First-principles data

1. La₃Fe₂RuCo₆ intermetallic [#12]: SevenNet-0 (machine-learned potential) formation energy -0.1 eV/atom
2. lanthanum gallium oxide La₇GaO₁₂ [#1]: r²SCAN static dielectric constant 26
3. TiSn₃S₅Se₃ [#156]: optPBE-vdW (remark: doubtful) electron effective mass 0.67 m_e
4. beta-ZnMoO₄, ε_[001] = +3%, uniaxial: r²SCAN volume 11 Å³/atom [observed: unstrained ZnMoO4 (P-1): volume = 14.27 Å³/atom (diffraction)]
5. CsRb2InBr3Cl [Pm]: PET-OMat-S (machine-learned potential) volume 43 Å³/atom
6. LuTi₂Ga₄ intermetallic [#139], [001] axis strained by +3.6%, remaining dimensions unchanged: r2SCAN+D3(BJ)-ATM theoretical band gap 0.0 eV
7. Hf2TiSe6 [C2/m]: optB88-vdW theoretical band gap 0.0 eV
8. La₂Co₄B₂SiGe [#38]: HSE06 theoretical band gap 0.0 eV
9. Au₂In intermetallic [#227]: r²SCAN volume 20 Å³/atom
10. BaIBr [#62]: r2SCAN+D3(BJ) volume 37 Å³/atom
11. copper indium antimonide Cu₂InSb₂ [#164]: r²SCAN resistivity times mean free path, ρλ (along c) 18.65 10⁻¹⁶ Ω m²
12. MoCd₄ intermetallic [#229], lattice parameters set to MoIn₄ values: HSE06 theoretical band gap 0.0 eV
13. BaSrCdB₂O₆ [#8]: r2SCAN+D3(BJ) theoretical band gap 3.9 eV
14. PbSnSSe [#160]: PET-OMat-S (machine-learned potential) volume 27 Å³/atom
15. K2Na2PbO4 [C2/m]: LDA electron effective mass 0.33 m_e
16. CoInSi [P21/m], +2% biaxial strain in the (010) plane: r2SCAN+rVV10 volume 16 Å³/atom